When Pd2PtAg (space group P4/mmm) is calculated with N12, the elastic constant C13 is 146.5 GPa, the elastic constant C33 is 216.3 GPa, the elastic constant C44 is 75.42 GPa, the Poisson's ratio (Hill average) is 0.357, the longitudinal speed of sound in a polycrystal is 4.199 km/s and the transverse speed of sound in a polycrystal is 1.981 km/s.
When rhombohedral ordered ZnS0.2Te0.8 (space group R3m) is calculated with HSE, the lowest optical phonon at the zone centre (negative if imaginary) is 32.01 cm⁻¹.
We ran HSE on monoclinic PbSi5 (lead silicide) (space group C2/m) (-1.2% biaxial strain parallel to (001)) and found that its calculated smallest direct gap is 0.475 eV, its energy relative to the unstrained cell is 3.771 meV/atom and its mean in-plane stress, positive in tension is -2.238 GPa.
We ran r2SCAN+rVV10 on rhombohedral GaSb3Se4Te2 (space group R3m) (+0.8% biaxial strain parallel to (0001)) and found that its energy relative to the unstrained cell is 0.933 meV/atom and its mean in-plane stress, positive in tension is 0.702 GPa.
When monoclinic KAgB2O4 (space group Cm) is calculated with GGA-PBEsol (remark: doubtful: the cell and its end members may not have kept one structure), the energy of mixing from AgBO2 and KBO2 in the C2/m structure is 35.05 meV/atom.
We ran r²SCAN on tetragonal Ba2AgAu4Bi3 intermetallic (space group P-4m2) and found that its formation energy is -0.53 eV/atom.
When MnNiO2 (space group Cmmm) (at 4 GPa) is calculated with HSE (remark: doubtful), the calculated band gap is 1.13 eV.
We ran HSE on bct Si (space group I4/mmm) and found that its calculated band gap is 0.80 eV. When Si (cubic, Fd-3m) is measured, the band gap is 1.11 eV.
When tetragonal Y3Co2Ga intermetallic (space group P4/mmm) (-0.75% biaxial strain parallel to (001)) is calculated with LDA (VWN) (remark: doubtful), the magnetic moment is 0.12 μB/atom.
We ran GGA-PBEsol on orthorhombic MgPtH4 (magnesium platinum hydride) (space group Immm) and found that its lowest optical phonon at the zone centre (negative if imaginary) is 85.20 cm⁻¹.
We ran HSE on monoclinic Ag2AlGaSe2Te2 (space group C2) and found that its mean distance from the Al site to its 4 nearest neighbours is 2.515 Å.
We ran GGA-PBEsol on monoclinic FrAgCu2TeSe (space group Cm) (1/1 superlattice) and found that its volume is 33.0 Å³/atom.
We ran PET-OMat-S (machine-learned potential) on orthorhombic CuGe2Te3 (space group Imm2) and found that its shear modulus (Hill average) is 16.57 GPa, its Young's modulus (Hill average) is 44.12 GPa, its Poisson's ratio (Hill average) is 0.331, its longitudinal speed of sound in a polycrystal is 3.211 km/s, its transverse speed of sound in a polycrystal is 1.613 km/s and its elastic Debye temperature is 182.5 K.
We ran r2SCAN+D3(BJ)-ATM on ilmenite-type ZnTiO3 (space group R-3) (+1.5% [0001] uniaxial strain) and found that its energy relative to the unstrained cell is 1.598 meV/atom and its uniaxial stress, positive in tension is 3.335 GPa.
When zinc-blende SiGe (space group F-43m) (-0.5% uniaxial strain along [110]) is calculated with MACE-MPA-0 (machine-learned potential), the energy relative to the unstrained cell is 0.193 meV/atom and the uniaxial stress, positive in tension is -0.571 GPa.
We ran PET-OMat-S (machine-learned potential) on wolframite-type MgMoO4 (space group P2/c) (-1.2% biaxial strain in the (001) plane) and found that its energy relative to the unstrained cell is 2.278 meV/atom and its mean in-plane stress, positive in tension is -2.776 GPa.
We ran SevenNet-0 (machine-learned potential) on tetragonal Sn2CSi5 (space group P-42m) (remark: without LO-TO splitting) and found that its highest zone-center phonon is 585 cm-1.
When tetragonal Sc2ZrIn intermetallic (space group P4/mmm) is calculated with TM, the density of states within about 0.2 eV of the Fermi level is 0.915 states/eV per atom and the mean Fermi velocity is 2.952 10⁵ m/s.
We ran SOGGA on tetragonal Rh2Au3 intermetallic (space group I4/mmm) and found that its volume is 15.4 Å³/atom.
When monoclinic K2NaInI4 (potassium sodium indium iodide) (space group P2/m) (-0.75% [010] uniaxial strain) is calculated with PET-OMAD-S (machine-learned potential), the volume is 39.7 Å³/atom.
We ran r²SCAN on cubic Sr2ScRuO6 (strontium scandium ruthenium oxide) (space group Fm-3m) (fixed Ba2ScRuO6 cell) and found that its magnetic moment is 0.30 μB/atom.
When rhombohedral NaRhF6 (sodium rhodium fluoride) (space group R-3) is calculated with GGA-PBEsol, the elastic constant C13 is 5.98 GPa, the elastic constant C33 is 18.41 GPa, the elastic constant C44 is 11.13 GPa, the largest spin moment on one atom is 1.033 μB, the Poisson's ratio (Hill average) is 0.116 and the longitudinal speed of sound in a polycrystal is 2.024 km/s.
We ran PET-OMAD-S (machine-learned potential) on rhombohedral V2AlC (vanadium aluminum carbide) (space group R3m) and found that its formation energy is -0.57 eV/atom. In the lab, V2AlC (P63/mmc) shows a formation enthalpy of -188 kJ/mol (give or take 0.037, at 298 K, from a reaction's equilibrium temperature).
We ran EAM (force field) on orthorhombic TaW2Ti intermetallic (space group Imm2) and found that its lowest optical phonon at the zone centre (negative if imaginary) is 103.5 cm⁻¹.
We ran GGA-PBEsol on tetragonal ordered In0.4Al0.6As (space group I-4m2) (fixed Ga2Al3As5 cell) (remark: without LO-TO splitting) and found that its highest zone-center phonon is 396 cm-1.
We ran CHGNet 0.3.0 (machine-learned potential) on trigonal RbNiBiF6 (rubidium nickel bismuth fluoride) (space group P3) (remark: without LO-TO splitting) and found that its highest zone-center phonon is 411 cm-1.
When Sb2S2Te (space group R3m) is calculated with rev-vdW-DF2, the calculated smallest direct gap is 0.643 eV.
When tetragonal Hf3TiCN3 (space group P4/mmm) is calculated with BEEF-vdW, the calculated band gap is 0.00 eV.
When trigonal Ta2Sn2S7Se (space group P3m1) (-1.5% [11-20] uniaxial strain) is calculated with r2SCAN+D3(BJ), the volume is 21.3 Å³/atom.
We ran HSE on monoclinic InAu2Bi intermetallic (space group Pm) (remark: doubtful: it relaxed to a cell whose proportions differ from the given one's by over 8%) and found that its density of states within about 0.2 eV of the Fermi level is 0.354 states/eV per atom and its mean Fermi velocity is 9.570 10⁵ m/s.
We ran PET-OMAD-S (machine-learned potential) on rhombohedral LaScPS (space group R3m) (remark: without LO-TO splitting) and found that its highest zone-center phonon is 318 cm-1.
We ran HSE on monoclinic Ni4Au intermetallic (space group C2/m) (remark: doubtful: the run may have ended in a false, metastable or unconverged electronic or spin state; without LO-TO splitting) and found that its highest zone-center phonon is 313 cm-1.